First-principles data

Crystal	Symmetry	System	Functional	Result	experimental value
Ba2GaS5Sb	Pnma	-	r²SCAN+rVV10	theoretical minimum direct energy gap 2.54 eV	-
CuPdTi4	P4/mmm	-	r²SCAN	rigidity modulus 58 GPa; modulus of elasticity 154 GPa	-
Ti2SnO6	P42/mnm	(110) surface	r²SCAN+U+rVV10	ionization potential 7.9 eV	-
Ce6Mg23Si	Fm-3m	-	r²SCAN	V/N 26 Å^3/atom	volume = 25.86 Å³/atom (298 K, diffraction)